When AlCuO2 (R-3m) is measured, the thermal conductivity is 3.5 W/(m K) (delafossite, 298 K). At the Boltzmann equation in r2SCAN level, delafossite AlCuO₂ (R3̄m) shows a fractional contribution of intermode tunnelling to κ_ph at room temperature from the phonon Boltzmann equation in r2SCAN of 0.00 %, a r2SCAN Boltzmann-equation mean phonon linewidth relative to frequency at room temperature of 1.80 % and an avg. lattice thermal conductivity (LTC) at room temperature with the r2SCAN meta-GGA of 62.43 W/m-K.
In the lab, InSiTe3 (P-3) shows a thermal conductivity of 0.75 W/(m K) (polycrystal, 95% dense, 295 K, laser flash). According to Boltzmann equation in r2SCAN+rVV10, InSiTe3 (P-31m) has a fractional contribution of intermode tunnelling to κ_ph at room temperature from the phonon Boltzmann equation in r2SCAN of 5.27 %, a ratio of κ_L in the most conductive direction to that in the least conductive at room temperature (Boltzmann transport, r²SCAN) of 2.75, a r2SCAN BTE phonon thermal conductivity κ_ph in the direction of poorest heat conduction at room temperature of 0.90 W/m-K, a r2SCAN Boltzmann-equation mean phonon linewidth relative to frequency at room temperature of 2.23 % and a Tr(κ_L)/3 at room temperature from DFT (r2SCAN) and the Boltzmann transport equation of 1.95 W/m-K.
At the Boltzmann equation in r2SCAN level, TiGe2O6 (C2/c) shows a fractional contribution of intermode tunnelling to κ_ph at room temperature from the phonon Boltzmann equation in r2SCAN of 13.75 %, a r2SCAN anisotropy ratio (max/min) of the lattice thermal conductivity κ_L at room temperature of 1.96, a lattice thermal conductivity along the least conductive direction at room temperature (r2SCAN) of 2.48 W/m-K, a mean phonon Γ/ω (r2SCAN, 300 K) of 2.7 % and a Tr(κ_L)/3 at room temperature from DFT (r2SCAN) and the Boltzmann transport equation of 3.36 W/m-K.
According to Boltzmann equation in r2SCAN+rVV10, Rb2SnTe5 (I4/mcm) has a fractional contribution of intermode tunnelling to κ_ph at room temperature from the phonon Boltzmann equation in r2SCAN of 18.00 %, a ratio of κ_L in the most conductive direction to that in the least conductive at room temperature (Boltzmann transport, r²SCAN) of 1.84, a r2SCAN BTE phonon thermal conductivity κ_ph in the direction of poorest heat conduction at room temperature of 0.52 W/m-K, a r2SCAN Boltzmann-equation mean phonon linewidth relative to frequency at room temperature of 2.80 % and an average κ_lat (r2SCAN+vdW, 300 K) of 0.67 W/m-K.
According to Boltzmann equation in r2SCAN, GaInZn₃O₆ (R3m) has a fractional contribution of intermode tunnelling to κ_ph at room temperature from the phonon Boltzmann equation in r2SCAN of 1.03 %, a ratio of κ_L in the most conductive direction to that in the least conductive at room temperature (Boltzmann transport, r²SCAN) of 1.95, a r2SCAN BTE phonon thermal conductivity κ_ph in the direction of poorest heat conduction at room temperature of 14.25 W/m-K, a r2SCAN Boltzmann-equation mean phonon linewidth relative to frequency at room temperature of 1.23 % and an avg. lattice thermal conductivity (LTC) at room temperature with the r2SCAN meta-GGA of 23.2 W/m-K.
At the Boltzmann equation in r2SCAN level, CdPo (F4̄3m) shows a fractional contribution of intermode tunnelling to κ_ph at room temperature from the phonon Boltzmann equation in r2SCAN of 1.75 % and a r2SCAN Boltzmann-equation mean phonon linewidth relative to frequency at room temperature of 2.66 %.
At the Boltzmann equation in r2SCAN level, ScInO3 (P63cm) shows a fractional contribution of intermode tunnelling to κ_ph at room temperature from the phonon Boltzmann equation in r2SCAN of 24.62 %, a ratio of κ_L in the most conductive direction to that in the least conductive at room temperature (Boltzmann transport, r²SCAN) of 1.57, a r2SCAN BTE phonon thermal conductivity κ_ph in the direction of poorest heat conduction at room temperature of 2.30 W/m-K, a r2SCAN Boltzmann-equation mean phonon linewidth relative to frequency at room temperature of 5.07 % and an avg. lattice thermal conductivity (LTC) at room temperature with the r2SCAN meta-GGA of 2.7 W/m-K.
Measurements on ZnS (zincblende, F-43m) find a thermal conductivity of 26.4 W/(m K) (273 K, mineral). According to Boltzmann equation in r2SCAN, 4H-ZnS (P6₃mc) has a fractional contribution of intermode tunnelling to κ_ph at room temperature from the phonon Boltzmann equation in r2SCAN of 0.52 %, a ratio of κ_L in the most conductive direction to that in the least conductive at room temperature (Boltzmann transport, r²SCAN) of 1.04, a r2SCAN BTE phonon thermal conductivity κ_ph in the direction of poorest heat conduction at room temperature of 30.18 W/m-K, a r2SCAN Boltzmann-equation mean phonon linewidth relative to frequency at room temperature of 1.83 %, a Tr(κ_L)/3 at room temperature from DFT (r2SCAN) and the Boltzmann transport equation of 30.96 W/m-K and a r²SCAN κ_l,avg at room temperature and grain size d = 20 nm of 3.87 W/m-K.
According to Boltzmann equation in r2SCAN, ilmenite-type NaNbO3 (R-3) has a fractional contribution of intermode tunnelling to κ_ph at room temperature from the phonon Boltzmann equation in r2SCAN of 7.47 %, a κ_L,max/κ_L,min (r2SCAN+vdW, 300 K) of 2.11, a lattice thermal conductivity along the least conductive direction at room temperature (dispersion-corrected r2SCAN) of 2.89 W/m-K, a mean relative phonon linewidth at room temperature (dispersion-corrected r2SCAN) of 2.62 % and a ⟨κ_latt⟩ at room temperature (r2SCAN, plus dispersion for layers and chains) of 5.02 W/m-K.
According to Boltzmann equation in r2SCAN+rVV10, Zn₂Ba₃P₄ (C2/m) has a fractional contribution of intermode tunnelling to κ_ph at room temperature from the phonon Boltzmann equation in r2SCAN of 4.58 % and a r2SCAN Boltzmann-equation mean phonon linewidth relative to frequency at room temperature of 2.54 %.
At the Boltzmann equation in r2SCAN level, Al₂SiTe (I4̄2d) shows a fractional contribution of intermode tunnelling to κ_ph at room temperature from the phonon Boltzmann equation in r2SCAN of 0.67 %, a ratio of κ_L in the most conductive direction to that in the least conductive at room temperature (Boltzmann transport, r²SCAN) of 1.10, a r2SCAN BTE phonon thermal conductivity κ_ph in the direction of poorest heat conduction at room temperature of 14.77 W/m-K, a r2SCAN Boltzmann-equation mean phonon linewidth relative to frequency at room temperature of 0.67 % and a Tr(κ_L)/3 at room temperature from DFT (r2SCAN) and the Boltzmann transport equation of 15.78 W/m-K.
According to Boltzmann equation in r2SCAN, beta-Al₂SrO₄ (P6₃) has a fractional contribution of intermode tunnelling to κ_ph at room temperature from the phonon Boltzmann equation in r2SCAN of 49.36 %, a r2SCAN anisotropy ratio (max/min) of the lattice thermal conductivity κ_L at room temperature of 1.42, a lattice thermal conductivity along the least conductive direction at room temperature (r2SCAN) of 1.40 W/m-K, a mean phonon Γ/ω (r2SCAN, 300 K) of 3.4 % and a Tr(κ_L)/3 at room temperature from DFT (r2SCAN) and the Boltzmann transport equation of 1.60 W/m-K.
At the Boltzmann equation in r2SCAN level, 2H-NbLiS₂ shows a fractional contribution of intermode tunnelling to κ_ph at room temperature from the phonon Boltzmann equation in r2SCAN of 1.00 %, a ratio of κ_L in the most conductive direction to that in the least conductive at room temperature (Boltzmann transport, r²SCAN) of 7.48, a lattice thermal conductivity along the least conductive direction at room temperature (r2SCAN) of 2.58 W/m-K, a r2SCAN Boltzmann-equation mean phonon linewidth relative to frequency at room temperature of 1.40 % and a Tr(κ_L)/3 at room temperature from DFT (r2SCAN) and the Boltzmann transport equation of 13.71 W/m-K.
At the Boltzmann equation in r2SCAN+rVV10 level, ordered Mg₀.₂Cd₀.₈S (I4̄) shows a fractional contribution of intermode tunnelling to κ_ph at room temperature from the phonon Boltzmann equation in r2SCAN of 1.43 %, a ratio of κ_L in the most conductive direction to that in the least conductive at room temperature (Boltzmann transport, r²SCAN) of 1.26, a r2SCAN BTE phonon thermal conductivity κ_ph in the direction of poorest heat conduction at room temperature of 5.81 W/m-K, a r2SCAN Boltzmann-equation mean phonon linewidth relative to frequency at room temperature of 1.20 % and a Tr(κ_L)/3 at room temperature from DFT (r2SCAN) and the Boltzmann transport equation of 6.81 W/m-K.
According to Boltzmann equation in r2SCAN, Zr₃MgLa₂Ba₂O₁₂ (P1) has a fractional contribution of intermode tunnelling to κ_ph at room temperature from the phonon Boltzmann equation in r2SCAN of 27.05 %, a ratio of κ_L in the most conductive direction to that in the least conductive at room temperature (Boltzmann transport, r²SCAN) of 1.10, a r2SCAN BTE phonon thermal conductivity κ_ph in the direction of poorest heat conduction at room temperature of 2.11 W/m-K, a r2SCAN Boltzmann-equation mean phonon linewidth relative to frequency at room temperature of 3.78 % and an avg. lattice thermal conductivity (LTC) at room temperature with the r2SCAN meta-GGA of 2.19 W/m-K.
As measured, Al2ZnO4 (Fd-3m) has a thermal conductivity of 27.3 W/(m K) (ceramic, 97.0% dense, xenon flash). According to Boltzmann equation in r2SCAN, Al₂ZnO₄ spinel has a fractional contribution of intermode tunnelling to κ_ph at room temperature from the phonon Boltzmann equation in r2SCAN of 3.34 %, a ratio of κ_L in the most conductive direction to that in the least conductive at room temperature (Boltzmann transport, r²SCAN) of 1.00, a r2SCAN BTE phonon thermal conductivity κ_ph in the direction of poorest heat conduction at room temperature of 29.18 W/m-K, a r2SCAN Boltzmann-equation mean phonon linewidth relative to frequency at room temperature of 0.80 % and an avg. lattice thermal conductivity (LTC) at room temperature with the r2SCAN meta-GGA of 29.2 W/m-K.
According to Boltzmann equation in r2SCAN, AlZn₂O₂N (Cmc2₁) has a fractional contribution of intermode tunnelling to κ_ph at room temperature from the phonon Boltzmann equation in r2SCAN of 0.74 %, a ratio of κ_L in the most conductive direction to that in the least conductive at room temperature (Boltzmann transport, r²SCAN) of 1.13, a r2SCAN BTE phonon thermal conductivity κ_ph in the direction of poorest heat conduction at room temperature of 23.57 W/m-K, a r2SCAN Boltzmann-equation mean phonon linewidth relative to frequency at room temperature of 1.00 % and an avg. lattice thermal conductivity (LTC) at room temperature with the r2SCAN meta-GGA of 25.46 W/m-K.
At the Boltzmann equation in r2SCAN+D4 level, ZrS₃ (P2₁/m) shows a fractional contribution of intermode tunnelling to κ_ph at room temperature from the phonon Boltzmann equation in r2SCAN of 0.96 %, a Tr(κ_L)/3 at room temperature from DFT (r2SCAN) and the Boltzmann transport equation of 12.07 W/m-K, a mean relative phonon linewidth at room temperature (dispersion-corrected r2SCAN) of 1.1 %, a r2SCAN BTE phonon thermal conductivity κ_ph in the direction of poorest heat conduction at room temperature of 1.45 W/m-K and a κ_L,max/κ_L,min (r2SCAN+vdW, 300 K) of 16.1.
According to Boltzmann equation in r2SCAN, CdCu₂SiTe₂Se₂ (Fmm2) has a fractional contribution of intermode tunnelling to κ_ph at room temperature from the phonon Boltzmann equation in r2SCAN of 3.33 %, a ratio of κ_L in the most conductive direction to that in the least conductive at room temperature (Boltzmann transport, r²SCAN) of 1.26, a r2SCAN BTE phonon thermal conductivity κ_ph in the direction of poorest heat conduction at room temperature of 2.66 W/m-K, a r2SCAN Boltzmann-equation mean phonon linewidth relative to frequency at room temperature of 3.06 % and a Tr(κ_L)/3 at room temperature from DFT (r2SCAN) and the Boltzmann transport equation of 3.07 W/m-K.
At the Boltzmann equation in r2SCAN level, Nb₃N₂ (R3̄c) shows a fractional contribution of intermode tunnelling to κ_ph at room temperature from the phonon Boltzmann equation in r2SCAN of 0.18 % and a mean phonon Γ/ω (r2SCAN, 300 K) of 0.2 %.
At the Boltzmann equation in r2SCAN+rVV10 level, Ca2MnS3 (Pnma) shows a fractional contribution of intermode tunnelling to κ_ph at room temperature from the phonon Boltzmann equation in r2SCAN of 14.74 % and a r2SCAN Boltzmann-equation mean phonon linewidth relative to frequency at room temperature of 2.14 %.
According to Boltzmann equation in r2SCAN, BeSiSb₂ (I4̄2d) has a fractional contribution of intermode tunnelling to κ_ph at room temperature from the phonon Boltzmann equation in r2SCAN of 0.25 %, a ratio of κ_L in the most conductive direction to that in the least conductive at room temperature (Boltzmann transport, r²SCAN) of 1.07, a r2SCAN BTE phonon thermal conductivity κ_ph in the direction of poorest heat conduction at room temperature of 77.19 W/m-K, a mean phonon Γ/ω (r2SCAN, 300 K) of 0.2 % and a Tr(κ_L)/3 at room temperature from DFT (r2SCAN) and the Boltzmann transport equation of 80.84 W/m-K.
At the Boltzmann equation in r2SCAN level, Zn2AsN3 (Cmc21) shows a fractional contribution of intermode tunnelling to κ_ph at room temperature from the phonon Boltzmann equation in r2SCAN of 0.55 %, a ratio of κ_L in the most conductive direction to that in the least conductive at room temperature (Boltzmann transport, r²SCAN) of 1.10, a r2SCAN BTE phonon thermal conductivity κ_ph in the direction of poorest heat conduction at room temperature of 37.30 W/m-K, a r2SCAN Boltzmann-equation mean phonon linewidth relative to frequency at room temperature of 1.02 % and an avg. lattice thermal conductivity (LTC) at room temperature with the r2SCAN meta-GGA of 38.6 W/m-K.
According to Boltzmann equation in r2SCAN, ZnYb₂Se₄ (Fd3̄m) has a fractional contribution of intermode tunnelling to κ_ph at room temperature from the phonon Boltzmann equation in r2SCAN of 2.79 % and a r2SCAN Boltzmann-equation mean phonon linewidth relative to frequency at room temperature of 1.44 %.